First-principles data

r²SCAN gives Al2BN3 (P3m1, trigonal) a unit-cell edge length a of 2.950 Å, a lattice parameter c of 14.29 Å, a calculated density of 3.293 g cm⁻³, an avg. NN distance rNN of 1.719 Å, a shortest N nearest-neighbour distance of 1.516 Å and a longest N bond length in the first coordination shell of 1.891 Å.
PBE predicts that Cr3Zn9Tl (Fmm2, orthorhombic) has a unit-cell edge length a of 13.11 Å, a length of lattice vector b of 13.28 Å and a lattice parameter c of 9.330 Å.
PBEsol predicts that In2GaAlP4 (I-4, tetragonal) (+2% equibiaxial strain in (100), other strain components zero) has a directional harmonic mean hole mass ⟨1/mh*⟩⁻¹ of 0.203 m0, an energy difference ΔE with respect to the unstrained lattice of 8.968 meV atom⁻¹ and a mean in-plane stress σ∥ (positive = tensile) of 3.103 GPa.
PBEsol predicts that MnRhNiSn (F-43m) has a net magnetic moment μ of 1.06 μB/atom. Measurements on MnRhNiSn (L2_1 Heusler, Fm-3m) find a saturation moment per atom of 1.01 μB.
PET-OMAD-S (machine-learned potential) gives Pb3S2Se (Cmcm, orthorhombic) an incompressibility of 52 GPa.
PBE predicts that Li2FeTe2 (P-4m2) (-1% biaxial strain in the (001) plane) (remark: not the ground state; doubtful) has a density of states within about 0.2 eV of the Fermi energy of 0.836 states/eV per atom.
vdW-DF-C09 predicts that CoAg3 (Cmmm) has a net magnetic moment μ of 0.41 μB/atom.
r2SCAN+rVV10 predicts that PtTe2 (P-3m1, trigonal) has an average volume per atom of 25.0 Å^3/atom. Experimentally, it has a volume of 24.43 Å³/atom (diffraction).